At the B1WC level, ZrSn2S4Se2 [C2/m] shows a theoretical energy gap of 1.20 eV.

According to vdW-DF-cx, Y4S3O4 [#38] (remark: doubtful: it includes the strain energy of another functional's geometry) has an enthalpy of formation of -3.19 eV atom⁻¹.

According to DFT (r2SCAN), Co2Cu5Ni5 [#12] (under biaxial strain of +1.5% in the (001) plane) has a distance from Cu to its farthest first-shell neighbor of 2.571 Å and a lattice strain Δd/d_0 of the (001) planes of -1.930 %.

At the DFT-PBEsol level, Ca2CeAgS4 [P2/m] shows a density ρ of 4.310 g/cm³, a mean nearest-neighbour (NN) spacing of 2.776 Å, a unit-cell parameter a of 6.733 Å, a b-axis lattice constant of 3.999 Å, a c-axis lattice parameter of 6.941 Å and an interaxial angle β in the conventional cell of 109.8 deg.

At the AM05 level, RbK4CuSb2 [#166] shows an electron effective mass m* of 0.19 m₀.

At the PET-OMat-S+D3(BJ) (machine-learned potential) level, C6F6 [#14] shows an average volume per atom of 13.1 A^3/atom. Experimentally, C6F6 (I41/a) has a volume of 12.62 Å³/atom (125 K, diffraction).

According to hybrid DFT (HSE06), NaLiV2S4 [P-3m1] has an electron effective mass m* of 0.57 m₀.

At the SevenNet-0+D3(BJ) (machine-learned potential) level, In2SnI6 [#146] shows an enthalpy of formation of -0.78 eV atom⁻¹.

At the DFT-PBEsol level, Cr7S8 [#12] (remark: not the ground state) shows a density of states N(E) averaged over approximately E_F ± 0.4 eV of 0.746 states/eV per atom, a spin polarization near the Fermi level of -0.16 % and a largest atomic spin magnetic moment of 2.459 Bohr magnetons.

According to TM, NiPtOCl2 [#15] (remark: doubtful: it includes the strain energy of another functional's geometry) has an enthalpy of formation of -0.47 eV atom⁻¹.

According to r2SCAN+rVV10, WMo3S2Te6 [#44] (under biaxial strain of +0.5% in the (010) plane) (remark: doubtful) has a reciprocal of the direction-averaged inverse hole effective mass of 1.289 m₀.

At the DFT-PBEsol level, K2MnCl4Br2 [#139] (uniaxial strain ∥ [001]: -1.2%) (remark: doubtful) shows a reciprocal of the direction-averaged inverse hole effective mass of 1.150 m₀.

According to MACE-MPA-0 (machine-learned potential), CrPt7 [#139] has an enthalpy of formation of -0.14 eV atom⁻¹.

According to CHGNet 0.3.0 (machine-learned potential), Sc4SnSe3 [#65] (under biaxial strain of -1.5% in the (010) plane) has an average volume per atom of 21.5 A^3/atom.

At the HISS level, LaMgBi2 [#139] shows a theoretical energy gap of 0.00 eV.

According to DFT-PBEsol, AgCu2O4 [#74] has a density ρ of 5.659 g/cm³, a mean nearest-neighbour (NN) spacing of 1.880 Å, a unit-cell parameter a of 5.954 Å, a b-axis lattice constant of 10.06 Å and a c-axis lattice parameter of 5.858 Å.

At the DFT (r2SCAN) level, Ni3Tl2SeS [#160] (cell parameters taken from Pd3Tl2SeS) shows a theoretical energy gap of 0.00 eV.

At the MVS level, Ba3Ag3AuIn2 [Cm] (+1% biaxial strain in the (100) plane) shows a density of states N(E) averaged over approximately E_F ± 0.2 eV of 0.644 states/eV per atom.

According to AM05, Zr2MnIn [#123] (at 7.5 GPa) has a theoretical energy gap of 0.00 eV.

According to DFT (r2SCAN), BaMgAgGa [#160] (uniaxial strain ∥ [0001]: +2.4%) has a strain averaged over the two transverse directions of -0.321 %.

At the DFT (r2SCAN) level, Fr2KInCl6 [#225] shows a median energy of optical transitions of 10.44 eV.

At the DFT-PBEsol level, alpha-cristobalite germanium dioxide [#92] shows an enthalpy of formation of -1.70 eV atom⁻¹. Experimentally, GeO2 (phase not stated) has a formation enthalpy of -128.6 kcal/mol (298 K).

At the DFT (r2SCAN) level, Co6NiPd [Pm] (Pm order with 56% unlike pairs) shows a density ρ of 9.549 g/cm³, a mean nearest-neighbour (NN) spacing of 2.448 Å, a unit-cell parameter a of 5.062 Å, a b-axis lattice constant of 8.192 Å, a c-axis lattice parameter of 6.648 Å and an interaxial angle β in the conventional cell of 101.0 deg.

At the DFT (r2SCAN) level, In4Al2P5As [#156] (under biaxial strain of +1.6% in the (0001) plane) shows a theoretical energy gap of 1.20 eV.

According to r2SCAN+D3(BJ), CS14 [R-3m] (at 0.5 GPa) has a theoretical energy gap of 2.61 eV.

At the DFT (r2SCAN) level, BaLaFeTaO6 [I-4] (-1.6% uniaxial strain along [100]) (remark: doubtful: the cells may be in different spin or electronic states, so their differences needn't come from the stated change) shows a density of states N(E) averaged over approximately E_F ± 0.2 eV of 0.324 states/eV per atom and a largest atomic spin magnetic moment of 3.583 Bohr magnetons.

According to DFT (r2SCAN), Sn4SbAs2 [C2] has a theoretical energy gap of 0.00 eV.

According to rVV10, 1T-tantalum ditelluride [#164] has a density of states N(E) averaged over approximately E_F ± 0.2 eV of 0.641 states/eV per atom and a mean magnitude of the group velocity on the Fermi surface of 4.809 10⁵ m/s.

According to hybrid DFT (HSE06), MgTaOs2 [#123] has an enthalpy of formation of -0.25 eV atom⁻¹.

According to DFT (r2SCAN), InAl4NP4 [#160] has a unit-cell parameter a of 3.784 Å, a c-axis lattice parameter of 46.69 Å, a density ρ of 3.104 g/cm³ and a mean nearest-neighbour (NN) spacing of 2.248 Å.

According to rVV10, C2H10N2OTe3W [#14] has an average volume per atom of 14.4 A^3/atom.

According to rev-vdW-DF2, Ge2MnTe4 [#166] (under biaxial strain of +1% in the (0001) plane) (remark: doubtful) has an energy difference ΔE with respect to the unstrained lattice of 1.159 meV atom⁻¹.